We ran r2SCAN meta-GGA on Sb2Ga2S5Se (space group C2) and found that its calculated E_gap is 1.44 eV. We ran DFT-LDA on Ru2In3Pb (space group Fmmm) and found that its calculated E_gap is 0.00 eV. We ran r²SCAN+D3(BJ) on zinc-blende ZnSe (+1.2% shear deformation between [110] and [001]) and found that its calculated E_gap is 1.76 eV. Experiment gives unstrained ZnSe (F-43m) a band gap of 2.8 eV (0 K). When Ca2Al2Te5 (space group P-3m1) ((0001)-plane biaxial strain: -0.8%) is calculated with HSE03, the calculated E_gap is 0.95 eV. We ran HSE06 hybrid DFT on HfSnTe4 (space group Cmc21) and found that its calculated E_gap is 0.62 eV. We ran vdW-DF3-opt1 on HfNiC2 (space group P4/nmm) and found that its calculated E_gap is 0.00 eV. We ran DFT (PBEsol) on Ag2SbAlTe4 (space group C2) (remark: doubtful: it relaxed to a cell whose proportions differ from the given one's by over 8%) and found that its calculated E_gap is 0.63 eV. We ran r2SCAN meta-GGA on Ag6Ge2O7 (space group P21) and found that its calculated E_gap is 0.28 eV. We ran HSE06 hybrid DFT on VTi2Si3C6 (space group P3m1) (under uniaxial strain of +2% in the [11-20] direction, other dimensions fixed) and found that its calculated E_gap is 0.00 eV. When Ir2CoAl2 (space group I4/mmm) is calculated with PBEsol+DMFT, the calculated E_gap is 0.00 eV. We ran TM on HfRhP (space group Pnma) ((001)-plane biaxial strain: +1.5%) and found that its calculated E_gap is 0.00 eV. When Co3Cu3Sn2 (space group Amm2) is calculated with vdW-DF2, the calculated E_gap is 0.00 eV. When C8H9BrN2O3 (space group P-1) is calculated with r²SCAN+D4, the calculated E_gap is 3.55 eV. When AgGe2Te3 (space group C2/c) is calculated with DFT-LDA, the calculated E_gap is 0.00 eV. When SrCuZnGe2 (space group I-4m2) is calculated with HSE12, the calculated E_gap is 0.00 eV. We ran vdW-DF2 on Mn2RuZnC (space group P4/mmm) (at the lattice parameters of Mn2CoZnC) and found that its calculated E_gap is 0.00 eV. We ran HSE12 on MoSn3Se8 (space group P3m1) (at the lattice parameters of MoSn3S8) and found that its calculated E_gap is 0.00 eV. When PdAuIn (space group I4mm) (uniaxial strain ε = -0.75% along [001]) is calculated with r²SCAN-L, the calculated E_gap is 0.00 eV. When Ba2TiSnO6 (space group Pmm2) is calculated with HSE06 hybrid DFT, the calculated E_gap is 3.75 eV. We ran PBEsol+DMFT on Hf2RhAu3 (space group P4mm) and found that its calculated E_gap is 0.00 eV. When YNiAlGa (space group Cmc21) is calculated with AM05, the calculated E_gap is 0.00 eV. We ran WC on hexagonal β-CuCNS and found that its calculated E_gap is 1.85 eV. In the lab, CuCNS (P63mc) shows a band gap of 3.6 eV. When Sr2RuPt3Si4 (space group P-4m2) is calculated with HSE06 hybrid DFT, the calculated E_gap is 0.00 eV. When delafossite PtCoO2 (+1.12% shear deformation between [1-100] and [0001]) is calculated with DFT (PBEsol), the calculated E_gap is 0.00 eV. Experimentally, unstrained PtCoO2 (delafossite 3R, R-3m) has a band gap of 0 eV (metallic, no gap). We ran HSE12s on Cu4CdSnS6 (space group P2/m) and found that its calculated E_gap is 0.00 eV. When S (space group Cmcm) is calculated with r2SCAN meta-GGA, the calculated E_gap is 1.60 eV. Measurements on S (Fddd) find a band gap of 2.5 eV. We ran HSE06 hybrid DFT on Mg8SeTe7 (space group Pmm2) (uniaxial strain ε = +3% along [010]) and found that its calculated E_gap is 2.96 eV. We ran HSE06 hybrid DFT on SnSi8C (space group R3m) (uniaxial strain ε = -2.4% along [11-20]) and found that its calculated E_gap is 0.00 eV. When Sc4BP2 (space group I4/mmm) is calculated with HSE06 hybrid DFT, the calculated E_gap is 0.00 eV. We ran DFT (PBEsol) on In3N2Sb (space group P31m) (under uniaxial strain of +2% in the [0001] direction, other dimensions fixed) and found that its calculated E_gap is 0.00 eV. When Be2SnPbBi4 (space group I-4) is calculated with HSE06 hybrid DFT, the calculated E_gap is 0.00 eV. We ran PBEsol+DMFT on NiZnC4N4 (space group P42/mcm) (pressurized to 6 GPa) and found that its calculated E_gap is 3.91 eV.